Simulation summary

- Sr2Mg14Cd3 in R-3m, No. 166: r²SCAN, from the optical spectrum plasma frequency of the conduction electrons 4.21 eV
- Mg2GeO4 in Fd-3m, No. 227: r²SCAN calculated band gap Eg 4.12 eV [experiment: Mg2GeO4 (spinel, Fd-3m): optical gap = 5.1 eV (film, spectroscopic ellipsometry)]
- CsRbBr4Cl2 in Pmn2_1, No. 31, spin-paired calculation: r²SCAN+rVV10 enthalpy of formation -1.18 eV/atom
- K2ThSb2 in P-3m1: HSE06 calculated band gap Eg 1.25 eV
- La2MgSi3O10 in P-1: HSE06 calculated band gap Eg 6.59 eV
- K2Tl2V2O7 in P-3m1, No. 164: r²SCAN vertical energy spacing from the valence band edge to the next band below 0.89 eV, smallest vertical gap to the next band up among states near the conduction band edge 0.00 eV, closest approach in energy of the top valence band to the next lower band around the VBM 0.79 eV
- SnICl in Pmn21: rev-vdW-DF2 D_calc 5.00 g/cc, energy relative to competing phases 28 meV per atom
- Cs2LiScF6 in Fm-3m: r²SCAN D_calc 4.44 g/cc, energy relative to competing phases 36 meV per atom, E_coh 4.78 eV/atom
- KBeB3N4 in C2: r²SCAN enthalpy of formation -1.23 eV/atom
- AgC4N3 in Cmcm, No. 63: r²SCAN D_calc 1.94 g/cc, energy relative to competing phases 506 meV per atom, E_coh 5.46 eV/atom
- CaAgZn in Pnma, No. 62: r²SCAN hyperbolic bandwidth 0.00 eV, CIELAB chroma 2, CIELAB lightness 88, redness (a*) -2, b* 1, smallest principal value of ħω_p 4.50 eV
- HfS2 in I4_1/amd, No. 141: r²SCAN+rVV10 lowest optic-mode frequency ω_opt,min 53 cm^-1, ω_max(Γ) with LO–TO splitting 406 cm^-1
- CsCuHfSe3 in Cmcm, No. 63: HSE06 calculated smallest direct gap 1.14 eV [experiment: band gap = 1.2 eV (powder, diffuse reflectance)]
- Zn4B6O13 in I-43m, No. 217: r²SCAN, static, by perturbation theory powder average of the second-order non-linear coefficient d at zero frequency 0.74 pm/V, max. static d_eff (all polarizations parallel) 1.01 pm/V
- RbAsS2 in Cc, No. 9: r²SCAN mean atomic volume 32.3 Å³ per atom
- LiSc(CN2)2 in P2/m, No. 10: PBEsol, harmonic lowest Γ-point optical phonon frequency (PBEsol, negative if imaginary) 144 cm^-1, highest Γ-point phonon frequency without LO-TO splitting (PBEsol) 2061 cm^-1, PBEsol frequency of the softest cell-doubling mode (negative values denote imaginary modes) 56 cm^-1, PBEsol minimum phonon frequency ω_min (negative if imaginary, otherwise set to 0) 0 cm^-1, PBEsol highest phonon frequency ω_max 2229 cm^-1, centroid of the PBEsol phonon density of states 558 cm^-1